Simulation summary

At the PET-OMat-S (machine-learned potential) level, Ru₃CoNi₂ (space group Pmmm) (on the lattice of Fe3CoNi2) (remark: without LO-TO splitting) shows an ω_max(Γ) of 293 cm^-1.

At the DFT (PBEsol) level, Pt₂Ni₂CuRu₃ (space group Fmmm) (-1% biaxial strain in the (001) plane) (remark: without LO-TO splitting) shows an ω_max(Γ) of 275 cm^-1.

According to r2SCAN meta-GGA, NbSi₄C₂Ge₃ (space group Imm2) (remark: without LO-TO splitting) has an ω_max(Γ) of 787 cm^-1.

At the GFN1-xTB (tight binding) level, Al3Ga2PAs4 (space group Imm2) (at 0.5 GPa) (remark: without LO-TO splitting) shows an ω_max(Γ) of 387 cm^-1.

At the r2SCAN meta-GGA level, CaAg₃Ga₂ (space group Cmmm) (remark: without LO-TO splitting) shows an ω_max(Γ) of 223 cm^-1.

According to PET-OMAD-S+D3(BJ) (machine-learned potential), LiHfPdGa (space group F-43m) (remark: without LO-TO splitting) has an ω_max(Γ) of 410 cm^-1.

At the HSE06 hybrid DFT level, Li₂Ge (space group Cmcm) (remark: without LO-TO splitting) shows an ω_max(Γ) of 414 cm^-1.

According to r2SCAN meta-GGA, MnCoPtNi (space group Pmmm) (+0.75% biaxial strain in the (001) plane) (remark: without LO-TO splitting) has an ω_max(Γ) of 264 cm^-1.

According to PET-OMAD-S (machine-learned potential), TiMo₂GaC₂ (space group P6₃/mmc) (remark: without LO-TO splitting) has an ω_max(Γ) of 703 cm^-1.

According to r2SCAN meta-GGA, AgAuI₂ (space group P6₃/mmc) (remark: without LO-TO splitting) has an ω_max(Γ) of 206 cm^-1.

According to DFT (PBEsol), NbNiB₄ (space group Cmmm) (remark: without LO-TO splitting) has an ω_max(Γ) of 1062 cm^-1.

At the rev-vdW-DF2 level, MgTe (space group P-3m1) (remark: without LO-TO splitting) shows an ω_max(Γ) of 250 cm^-1.

According to PET-OMAD-S+D3(BJ) (machine-learned potential), zirconium monotelluride (space group P4/nmm) (+2.4% biaxial strain in the (001) plane) (remark: without LO-TO splitting) has an ω_max(Γ) of 189 cm^-1.

At the PET-OMAD-S (machine-learned potential) level, SrMgAg5 (space group I-4m2) (+1.5% uniaxial strain along [001]) (remark: without LO-TO splitting) shows an ω_max(Γ) of 261 cm^-1.

According to DFT (PBEsol), MgZn₂S₃ (space group P3m1) (remark: without LO-TO splitting) has an ω_max(Γ) of 399 cm^-1.

According to MACE-MPA-0 (machine-learned potential), K₂BaSnI₆ (space group R3) (-0.8% uniaxial strain along [11-20]) (remark: without LO-TO splitting) has an ω_max(Γ) of 103 cm^-1.

According to r2SCAN meta-GGA, GdAgO₂ (space group R-3m) (remark: without LO-TO splitting) has an ω_max(Γ) of 599 cm^-1.

At the DFT (PBEsol) level, ZnHg₂Te₃ (space group I-4m2) (remark: without LO-TO splitting) shows an ω_max(Γ) of 171 cm^-1.

At the PET-OMat-S (machine-learned potential) level, Au₈Sn (space group I4/mmm) (remark: without LO-TO splitting) shows an ω_max(Γ) of 118 cm^-1.

According to SevenNet-0+D3(BJ) (machine-learned potential), WSSe (space group R3m) (remark: without LO-TO splitting) has an ω_max(Γ) of 398 cm^-1. Measurements on WSSe (P3m1) find a highest zone-centre phonon of 422 cm⁻¹ (film, 1 layer, 10 K, Raman).

At the DFT-LDA level, Cd2OS (space group P3m1) (at 2 GPa) (remark: without LO-TO splitting) shows an ω_max(Γ) of 436 cm^-1.

At the r2SCAN meta-GGA level, ordered Hg₀.₂₅Mg₀.₇₅Te (space group Amm2) (remark: without LO-TO splitting) shows an ω_max(Γ) of 279 cm^-1.

At the PET-OMAD-S (machine-learned potential) level, YCuSnS3 (space group P21/m) (remark: without LO-TO splitting) shows an ω_max(Γ) of 298 cm^-1.

According to B3LYP, ordered CaSn₀.₅Ge₀.₅S₂ (space group P2/m) (remark: without LO-TO splitting) has an ω_max(Γ) of 262 cm^-1.